Ca3MnCo2Ru3P6 [F222] | PET-OMat-S (machine-learned potential) | formation energy -0.87 eV/atom
Al₁₆Hf₃Ir₂Ti [No. 107] | TM (remark: doubtful: it includes the strain energy of another functional's geometry) | formation energy -0.46 eV/atom
Al₂Ga₃P₄Sb [No. 44] | PET-MAD-S 1.6 (machine-learned potential) | formation energy -0.49 eV/atom
Ge₂MoSi₂W [No. 38] | N12 (remark: doubtful: it includes the strain energy of another functional's geometry) | formation energy -0.46 eV/atom
orthorhombic CV₂ | PBEsol | formation energy -0.55 eV/atom [measured: CV2 (β, hexagonal, P63/mmc): formation enthalpy = -147.4 kJ/mol (298 K)]
Ca₄Ir₄LaY₃Zn₄ [No. 5] | SevenNet-l3i5 (machine-learned potential) | formation energy -0.51 eV/atom
Zr2TiMoSe8 [C2/m], sheet, 1 layer | r2SCAN+rVV10 | formation energy -1.09 eV/atom
GaS₈Ti₂V₂ [No. 44] | r2SCAN | formation energy -1.36 eV/atom
Rh2CuAl3 [P4/mmm] | vdW-DF-cx (remark: doubtful: it includes the strain energy of another functional's geometry) | formation energy -0.78 eV/atom
Au₂Sn [No. 139] | LDA (remark: doubtful: it includes the strain energy of another functional's geometry) | formation energy -0.09 eV/atom
CN₅Zr₆ [No. 12] | LDA (remark: doubtful: it includes the strain energy of another functional's geometry) | formation energy -2.00 eV/atom
MoTa [No. 12] | MACE-MPA-0 (machine-learned potential) | formation energy -0.16 eV/atom
iron monoaluminide (FeAl) [No. 74] | r2SCAN+rVV10 | formation energy -0.21 eV/atom [measured: FeAl (Pm-3m): formation enthalpy = -50 kJ/mol (thermochemical measurement)]
LaOS [No. 64] | r2SCAN+D4 (remark: doubtful: it includes the strain energy of another functional's geometry) | formation energy -3.02 eV/atom
MnNiSe2S2 [Cm] | vdW-DF-cx (remark: doubtful: it includes the strain energy of another functional's geometry) | formation energy -0.47 eV/atom
GST124 (GeSb₂Te₄) [No. 166] | PBEsol | formation energy -0.01 eV/atom [measured: formation enthalpy = -79.14 kJ/mol (layered tetradymite-like, 298 K, silver-saturated, extrapolated from 455-505 K, EMF of galvanic cells)]
Hf4GeSi [P4/mcc] | r2SCAN | formation energy -0.76 eV/atom
B₂GaP₃ [No. 44] | r2SCAN+SOC (remark: doubtful: it includes the strain energy of another functional's geometry) | formation energy -0.34 eV/atom
Ag₂Al₂Ba [No. 139] | PBEsol | formation energy -0.22 eV/atom
Co₂NiTa [No. 166] | r2SCAN (remark: doubtful: it includes the strain energy of another functional's geometry) | formation energy -0.17 eV/atom
As₂Ga₃InSb₂ [No. 8] | HSE06 | formation energy -0.28 eV/atom
AuCoCuSn₃ [No. 164] | HSE06 (remark: doubtful: it includes the strain energy of another functional's geometry) | formation energy 0.03 eV/atom
In₂NTi₆ [No. 164] | HSE06 (remark: doubtful: it includes the strain energy of another functional's geometry) | formation energy -0.60 eV/atom
Ti2ZrNi4Si4 [Immm] | PBEsol | formation energy -0.91 eV/atom
As₂In₆N₃P [No. 157] | SevenNet-l3i5 (machine-learned potential) | formation energy 0.10 eV/atom
cadmium selenide (CdSe) [No. 136] | r2SCAN | formation energy -0.72 eV/atom [measured: CdSe (P63mc): formation enthalpy = -144.8 kJ/mol, or -0.7504 eV/atom]
Ge₃PbSTe₃ [No. 8] | LDA | formation energy -0.17 eV/atom
BaIr2Sn2 [Fddd] | r2SCAN | formation energy -0.45 eV/atom
Cd4SnS5 [I4/mmm] | PBEsol | formation energy -0.53 eV/atom
Ba4Au3 [R-3m] | PBEsol | formation energy -0.58 eV/atom
AlIrLu [No. 189] | PBEsol | formation energy -0.91 eV/atom
AgAuGa2Se4 [I-4] | optB88-vdW | formation energy -0.36 eV/atom